compound; space group; system; theory; remark; result; measured
layered LiCrO2; R-3m; -; HSE03; not the ground state; largest spin moment on one atom 2.869 μB; ordered moment 2.68 μB (for Cr, neutron diffraction)
Mg6MnAs2; P-62m, #189; +1.5% uniaxial deformation along [0001]; DFT (PBEsol); -; "energy relative to the unstrained cell 0.792 meV/atom; uniaxial stress, positive in tension 0.671 GPa"; -
CuCdF5; C2/m, #12; -; r2SCAN meta-GGA; -; calculated band gap 0.00 eV; -
Ca3In; Cmcm; -; BEEF-vdW; -; calculated band gap 0.00 eV; -